Simulation summary

According to WC, a 2D sheet of CrNbSe4 (space group #31) (2 monolayers) has a total magnetic moment per atom of 0.41 μ_B/atom.
At the PW91 level, the (110) surface of Heusler FeCo2In (space group Fm-3m) (8.3 Å film) shows a total magnetic moment per atom of 1.34 μ_B/atom.
At the r²SCAN level, the (11-20) surface of NiAs-type CrSb (space group P63/mmc) (8.0 Å film) shows a total magnetic moment per atom of 1.56 μ_B/atom.
At the PBEsol level, Cu3Au-type MnNi3 shows a total magnetic moment per atom of 1.13 μ_B/atom. Experimentally, MnNi3 (Pm-3m) has a saturation moment per atom of 1.1 μB (Cu3Au type, 0 K, ordered).
At the WC level, dhcp cobalt metal(0001) surface (t_film = 13.9 Å) shows a total magnetic moment per atom of 1.60 μ_B/atom.
At the LDA level, a sheet of FeBr3 (space group R-3) (2 layers) shows a total magnetic moment per atom of 1.20 μ_B/atom.
At the r2SCAN+rVV10 level, tetragonal iron hemiboride shows a total magnetic moment per atom of 1.48 μ_B/atom. In the lab, Fe2B (I4/mcm) shows a saturation moment per atom of 1.27 μB (CuAl2 type).
At the PBEsol level, NiPd(11-20) surface (space group #187) (t_film = 9.3 Å) shows a total magnetic moment per atom of 0.55 μ_B/atom.
At the PBE level, FeNi(11-20) surface (space group #166) (t_film = 8.7 Å) shows a total magnetic moment per atom of 1.72 μ_B/atom.
According to PBE, Mn3Sn (space group #194) has a total magnetic moment per atom of 1.30 μ_B/atom.
At the optB88-vdW level, O'3-sodium nickel dioxide(100) surface (t_film = 7.5 Å) shows a total magnetic moment per atom of 0.25 μ_B/atom.
According to PBEsol, BiCoMnSb3 (space group #6) has a total magnetic moment per atom of 0.37 μ_B/atom.
At the PBEsol level, cobalt monoaluminide (space group #166) shows a total magnetic moment per atom of 0.34 μ_B/atom.
At the LDA level, bcc elemental iron(111) surface (t_film = 7.2 Å) shows a total magnetic moment per atom of 2.17 μ_B/atom.
According to PBEsol, half-Heusler FeSbTi has a total magnetic moment per atom of 0.32 μ_B/atom.
According to PBEsol, CoNiPdPt(110) surface (space group #99) (t_film = 3.8 Å) has a total magnetic moment per atom of 0.89 μ_B/atom.
At the LDA level, CoFe3NiPd (space group #38) shows a total magnetic moment per atom of 1.68 μ_B/atom.
According to optB88-vdW, NbNiO4(001) surface (space group #13) (t_film = 7.5 Å) has a total magnetic moment per atom of 0.17 μ_B/atom.
According to r²SCAN, D022 vanadium trialuminide(100) surface (t_film = 7.5 Å) has a total magnetic moment per atom of 0.21 μ_B/atom.
According to PBEsol, the (0001) surface of Fe3Sn (space group P63/mmc) (6.4 Å film) has a total magnetic moment per atom of 1.69 μ_B/atom.
According to HSEsol, a 2D sheet of manganese selenophosphate (remark: not the ground state) has a total magnetic moment per atom of 1.00 μ_B/atom.
At the rev-vdW-DF2 level, iron dichloride (space group #166) shows a total magnetic moment per atom of 1.33 μ_B/atom. Measurements on it find a saturation moment per atom of 1.467 μB (single crystal, in a saturating field, 4.2 K, saturation magnetisation above the metamagnetic transition).
According to LDA, manganous sulfide(001) surface (space group #225) (t_film = 14.9 Å) (remark: not the ground state) has a total magnetic moment per atom of 1.90 μ_B/atom.
According to PBEsol, a 2D sheet of sodium hexabromorhenate(IV) has a total magnetic moment per atom of 0.33 μ_B/atom.